Calculations on In₂Cu₂CoNi (space group P-6m2, no. 187) with GGA-PBE yield a V/N of 14.7 A^3/atom.
Calculations on Ga₅InAs₅Sb (space group P3m1, no. 156) with LDA yield a V/N of 23.9 A^3/atom.
With WC, we obtain for ZnCdLi₂F₆ (space group R3, no. 146) a V/N of 11.1 A^3/atom.
With GGA-PBEsol, we obtain for ZnMg₂N₂ (space group I4/mmm, no. 139) a V/N of 11.8 A^3/atom.
With GGA-PBE, we obtain for SnZr₂SrBa₂O₉ (space group P3m1, no. 156) (-1% biaxial strain in the (0001) plane) a V/N of 14.6 A^3/atom.
With GGA-PBEsol, we obtain for PbCrO₄ (space group Cmmm, no. 65) a V/N of 11.7 A^3/atom. Experimentally, PbCrO4 (P21/c) has a volume of 14.62 Å³/atom (diffraction).
Calculations on rhombohedral barium titanate (space group R3m, no. 160) with AM05 yield a V/N of 13.0 A^3/atom. In experiments on BaTiO3 (R3m), the volume is 12.84 Å³/atom (diffraction).
Calculations on VMnFeO₆ (space group P4₂nm, no. 102) with PBE+U yield a V/N of 10.2 A^3/atom.
With GGA-PBE, we obtain for ZnCd₂MgO₄ (space group P3m1, no. 156) a V/N of 14.6 A^3/atom.
Calculations on GeSiN₂O (space group Cm, no. 8) (+1.5% uniaxial strain along [010]) with GGA-PBE yield a V/N of 13.2 A^3/atom.
With PET-MAD-S 1.6 (machine-learned potential), we obtain for In₃PSb₂ (space group I-4m2, no. 119) (+1% biaxial strain in the (001) plane) a V/N of 31.9 A^3/atom.
With LDA, we obtain for Cu₅Ni (space group C2/m, no. 12) (-2.25% biaxial strain in the (001) plane) a V/N of 10.6 A^3/atom.
With GGA-PBE, we obtain for Fe3Pt3Pd2Ni4 (space group Pmm2) a V/N of 13.3 A^3/atom.
Calculations on NbTi₂N₃ (space group P-3m1, no. 164) (-1.5% uniaxial strain along [0001]) with GGA-PBE yield a V/N of 9.9 A^3/atom.
Calculations on RuLiN (space group P6₃mc, no. 186) (+1.6% biaxial strain in the (0001) plane) with SevenNet-0 (machine-learned potential) yield a V/N of 12.7 A^3/atom.
With GGA-PBEsol, we obtain for Sn₂SrCaO₆ (space group P4/mmm, no. 123) a V/N of 13.2 A^3/atom.
With GGA-PBEsol, we obtain for Zn₅Ni₄Pt (space group C2/m, no. 12) a V/N of 12.1 A^3/atom.
Calculations on Nb₂TiCN₂ (space group I4mm, no. 107) (+0.8% uniaxial strain along [001]) with GGA-PBE yield a V/N of 10.7 A^3/atom.
Calculations on AlGa₃P₂As₂ (space group Amm2, no. 38) (+1.2% uniaxial strain along [010]) with PET-OMat-S+D3(BJ) (machine-learned potential) yield a V/N of 21.6 A^3/atom.
Calculations on Ca2Ni3O5 (space group Immm) with PBE+U yield a V/N of 11.6 A^3/atom.
With PET-OMAD-S (machine-learned potential), we obtain for ScAl3N4 (space group P3m1) (at 4 GPa) a V/N of 11.1 A^3/atom.
Calculations on TiZrSe₂Te₂ (space group P2/m, no. 10) (-0.8% biaxial strain in the (001) plane) with LDA yield a V/N of 24.5 A^3/atom.
With GGA-PBEsol, we obtain for SiC₃O₈ (space group C2, no. 5) a V/N of 8.6 A^3/atom.
Calculations on VZrSi₂ (space group Pmmm, no. 47) with PET-OMat-S (machine-learned potential) yield a V/N of 15.6 A^3/atom.